First-principles data

Calculations on monoclinic IrPdNi2Si2Ge2 (Pm, no. 6) (-0.75% biaxial strain in the (001) plane) with PET-OMat-S (machine-learned potential) yield a volume of 14.2 Å³ per atom.
Calculations on orthorhombic ordered Hf0.5Zr0.5GeO4 (C222, no. 21) with r2SCAN yield a volume of 12.3 Å³ per atom.
In the lab, MgV2O6 (C2/m) shows a volume of 11.28 Å³/atom (diffraction). Calculations on monoclinic magnesium vanadium oxide MgV2O6 (C2/m, no. 12) with PBEsol yield a volume of 13.2 Å³ per atom.
Calculations on MoWRh3Co3 (P-4m2) with PBE yield a volume of 13.1 Å³ per atom.
With PET-OMat-S (machine-learned potential), we obtain for hexagonal ordered Sc0.5In0.5N (P-6m2, no. 187) (+3.6% uniaxial strain along [0001]) a volume of 14.7 Å³ per atom.
Calculations on monoclinic ordered MoSi0.5Ge1.5 (Pm, no. 6) (+2% biaxial strain in the (001) plane) with r2SCAN yield a volume of 15.8 Å³ per atom.
Calculations on PbGe4 (I-4m2) with PBE yield a volume of 27.7 Å³ per atom.
Calculations on CdMgSe2 (P3m1) with MACE-MPA-0 (machine-learned potential) yield a volume of 28.7 Å³ per atom.
Experiment gives NbN (Fm-3m) a volume of 10.52 Å³/atom (diffraction). Calculations on cubic niobium nitride NbN (Fm-3m, no. 225) with PBE yield a volume of 10.8 Å³ per atom.
Calculations on Ba2TiNbO6 (P4/mmm) (-1% biaxial strain in the (001) plane) with PBE yield a volume of 13.4 Å³ per atom.
Experiment gives GeZrO4 (I41/a) a volume of 10.41 Å³/atom (diffraction). With MACE-MPA-0 (machine-learned potential), we obtain for tetragonal GeZrO4 (P-4m2, no. 115) a volume of 11.0 Å³ per atom.
Calculations on trigonal ordered Hf0.5Zr1.5MoN3 (P-3m1, no. 164) (-0.5% biaxial strain in the (11-20) plane) with PBEsol yield a volume of 11.2 Å³ per atom.
With PET-OMat-S (machine-learned potential), we obtain for Co3Pd (Imm2) (-3.6% biaxial strain in the (010) plane) a volume of 11.2 Å³ per atom.
With PBE, we obtain for half-Heusler TiPtGe (F-43m) (+0.5% biaxial strain in the (111) plane) a volume of 18.1 Å³ per atom.
With EAM (force field), we obtain for AgAu2 (Immm) (-4.5% biaxial strain in the (001) plane) a volume of 16.6 Å³ per atom.
Calculations on hexagonal vanadium ruthenium nitride VRuN2 (P-6, no. 174) with PBEsol yield a volume of 9.6 Å³ per atom.
Calculations on orthorhombic cobalt nickel silicide Co3NiSi8 (Pmmm, no. 47) (+1% biaxial strain in the (001) plane) with PET-OMAD-S (machine-learned potential) yield a volume of 12.7 Å³ per atom.
With PBEsol, we obtain for monoclinic ordered Ge0.3125Si0.6875 (Pm, no. 6) (-0.5% biaxial strain in the (001) plane) a volume of 20.8 Å³ per atom.
With PBE+D3(BJ), we obtain for WMoS4 (P-6m2) (+3% biaxial strain in the (0001) plane) a volume of 18.2 Å³ per atom.
Calculations on NaLaHf2O6 (P4/mmm) (at 9 GPa) with PBE yield a volume of 13.2 Å³ per atom.
Calculations on cubic ordered SnSe0.75S0.25 (Pm-3m, no. 221) (+1.2% biaxial strain in the (111) plane) with SevenNet-0 (machine-learned potential) yield a volume of 27.3 Å³ per atom.
Calculations on rhombohedral indium gallium zinc oxide InGaZnO4 (R3m, no. 160) (-2% biaxial strain in the (0001) plane) with PET-OMAD-S (machine-learned potential) yield a volume of 11.5 Å³ per atom.
Experimentally, unstrained WO3 (P21/c) has a volume of 13.22 Å³/atom (diffraction). Calculations on ReO3-type WO3 (-2.4% uniaxial strain along [111]) with PBE yield a volume of 13.9 Å³ per atom.
Calculations on LiTlSnAs2 (P-4m2) with PBE yield a volume of 29.9 Å³ per atom.
As measured, HfNiSn (F-43m) has a volume of 18.77 Å³/atom (diffraction). With optB88-vdW, we obtain for half-Heusler HfNiSn (F-43m, no. 216) a volume of 19.3 Å³ per atom.
With r2SCAN+D3(BJ), we obtain for trigonal CsAu3SbCl (P3m1, no. 156) (remark: doubtful: it relaxed to a cell whose proportions differ from the given one's by over 8%) a volume of 30.9 Å³ per atom.
Calculations on Sn3Si3C4Ge2 (P3m1) (at 10 GPa) with PBE yield a volume of 15.3 Å³ per atom.
In experiments on Sb (Pm-3m), the volume is 31.55 Å³/atom (diffraction). Calculations on cubic Sb (Pm-3m, no. 221) with AM05 yield a volume of 28.7 Å³ per atom.
With PBEsol, we obtain for orthorhombic ordered Ba0.5Sr0.5TaO3 (Amm2, no. 38) (+2.4% uniaxial strain along [100]) a volume of 13.3 Å³ per atom.
With SevenNet-l3i5 (machine-learned potential), we obtain for cubic strontium zirconium tin oxide Sr2ZrSnO6 (Fm-3m, no. 225) a volume of 14.3 Å³ per atom.
Calculations on trigonal nickel zinc niobium oxide Ni2Zn2Nb2O9 (P-3c1, no. 165) with PBE+U yield a volume of 11.3 Å³ per atom.
As measured, unstrained Al5C3N (P63mc) has a volume of 11.22 Å³/atom (diffraction). With PET-MAD-S 1.6 (machine-learned potential), we obtain for hexagonal Al5C3N (P63/mmc, no. 194) (-1% uniaxial strain along [0001]) a volume of 11.1 Å³ per atom.